Computed values

revPBE run on Hf2ZrTiSi4 [Pm], +4.5% biaxial strain in the (001) plane, indexed on the ordered cell finished: near-Fermi-level density of states (DOS, window half-width ≈ 0.4 eV) = 0.333 states/eV per atom
DFT-r2SCAN run on ZrSiO4, (110)-cut slab, t ≈ 9 Å, outermost O atoms replaced with S finished: electron affinity (EA) = 4.27 eV
DFT (LDA) run on ordered Ge0.5Si0.5O2 [Cmmm], N_O (next to 1 Ge and 2 Si), doped with 25% nitrogen and biaxially strained by +1% in the (001) plane (tetragonal {001}) finished: net spin magnetization integrated over the cell = 0.919 Bohr magnetons, largest local spin magnetic moment μ_spin = 0.519 Bohr magnetons
DFT-PBEsol run on ZrTiCoSi2 [I-4m2], (100) facet, 7.5 Å thick film finished: near-Fermi-level density of states (DOS, window half-width ≈ 0.2 eV) = 0.748 states/eV per atom, spin polarization near the Fermi level = -14.64 %, largest local spin magnetic moment μ_spin = 0.417 Bohr magnetons
DFT-PBEsol run on MoWO6 [P4mm] finished: cell volume per atom = 14.0 Å³/atom
DFT-PBEsol run on ordered Si1.5Ge0.5C [I-4m2], N_C, doped with 10% nitrogen finished: near-Fermi-level density of states (DOS, window half-width ≈ 0.4 eV) = 0.238 states/eV per atom
DFT-r2SCAN run on Heusler LiNi2Sn, (110) facet, 8.5 Å thick film finished: specific surface energy = 1.07 J/m²
DFT-PBEsol run on Sb2SSeTe [P21/m], (010) facet, 6.1 Å thick film (remark: doubtful: the cell's symmetry or starting geometry may have kept it from a lower structure) finished: work function = 4.63 eV
MACE-MPA-0 (machine-learned potential) run on Ni [Fm-3m], (111) facet, 6.0 Å thick film finished: specific surface energy = 2.38 J/m²; vs experiment: Ni (Fm-3m): mean surface energy = 2.28 J/m²
DFT-PBE run on SnGeSi10 [Cm] finished: directionally averaged hole effective mass (harmonic mean) = 0.191 m0, shear modulus (VRH average) = 56.22 GPa, Young's modulus E in the Hill approximation = 136.6 GPa, maximum phonon frequency at Γ (simulation cell) = 493.2 cm⁻¹, alloy formation enthalpy from the Imm2 parent compounds GeSi5 and SnSi5 = 5.233 meV atom⁻¹, Hill-averaged Poisson ratio = 0.215
DFT-PBE run on rock-salt LaS [Fm-3m], (001) surface, 14.5 Å film (remark: doubtful: it includes the strain energy of another functional's geometry) finished: specific surface energy = 0.52 J/m²
HSE06@PBE run on ordered Ge0.5Si0.5C [R3m], (11-20) facet, slab thickness 6.3 Å, H-passivated finished: electron affinity (EA) = 1.97 eV
PBE+D3(BJ) run on SnPtS2Se2 [C2/m], sheet, 2 layers finished: cleaving energy = 0.47 J/m²
HSE06@PBE run on ordered Ga0.2Al0.8As [Imm2], (010) facet, 10.1 Å thick film finished: calculated band gap = 1.37 eV
PET-MAD-S 1.6+D3(BJ) (machine-learned potential) run on ordered Ga0.5Al0.5As [P3m1], (11-20) facet, 4.0 Å thick film finished: specific surface energy = 0.73 J/m²
PBE+D3(BJ) run on ScNbSe2Te2 [Pmn21] finished: cell volume per atom = 25.4 Å³/atom
rev-vdW-DF2 run on WMoSe4 [P-6m2], Bi substituting for W, under +2.4% of biaxial strain in the (0001) plane, 1 in 4 finished: lattice parameter a = 3.358 Å, unit-cell parameter c = 12.98 Å, average bond length at the dopant site (6 nearest neighbors) = 2.767 Å, relative change in volume per atom = 0.122 %
r2SCAN+rVV10 run on orthorhombic PdSi finished: near-Fermi-level density of states (DOS, window half-width ≈ 0.4 eV) = 0.270 states/eV per atom
SevenNet-l3i5 (machine-learned potential) run on KLaTi2O6 [I-42m] finished: E_form = -3.01 eV/atom
DFT-PBE run on orthorhombic PtSi [Pnma], (001) facet, 12.0 Å thick film finished: specific surface energy = 1.44 J/m²
DFT-PBE run on LaMnAs [P4/nmm], (100) surface, 6.0 Å film finished: near-Fermi-level density of states (DOS, window half-width ≈ 0.2 eV) = 0.937 states/eV per atom, spin polarization near the Fermi level = -26.52 %, largest local spin magnetic moment μ_spin = 2.043 Bohr magnetons
DFT-PBE run on CsRbCu2Hf2N4 [I-42m] (remark: doubtful: the gap is so narrow that the bands may be inverted) finished: CBM effective mass = 0.30 m0
PBE0@PBE run on Sb2SeTe2 [Cm] finished: calculated band gap = 0.75 eV; vs experiment: Sb2SeTe2 (alloy, R-3m): band gap = 0.42 eV (98 K, FTIR)
r2SCAN+rVV10 run on InGa5Te6 [Cm], sheet, 2 layers finished: ionization potential = 5.15 eV
DFT-PBEsol run on CoNiGeSi [Pmm2], (110) facet, 8.9 Å thick film finished: mean nearest-neighbour (NN) spacing = 2.314 Å, film thickness (nucleus to nucleus) = 7.096 Å, shortest interatomic distance = 2.266 Å
optB88-vdW run on MgZnPI [P3m1], (11-20) facet, 8.5 Å thick film finished: electron affinity (EA) = 3.90 eV
HSE06@PBE run on CdI2-type PtO2, ultrathin sheet, 3-layer finished: ionization potential = 8.03 eV
PET-OMAD-S (machine-learned potential) run on L21 Ru2TiSn, (110) facet, 6.6 Å thick film finished: specific surface energy = 2.19 J/m²
DFT (LDA) run on ordered NiSb0.5As0.5 [P-6m2], (11-20) facet, 11.3 Å thick film finished: calculated band gap = 0.00 eV
revPBE run on B1 GeC finished: calculated band gap = 0.00 eV
HSE06@PBE run on wurtzite MgS [P63mc] finished: calculated minimum direct band gap = 4.491 eV
DFT (LDA) run on RuPtCu2Al8 [C222], Pt_Cu[0] (next to 8 Al and 2 Ru), 36-atom cell, μ_i = μ_i(pure element) (remark: doubtful: it includes the strain energy of another functional's geometry) finished: formation energy = -1.32 eV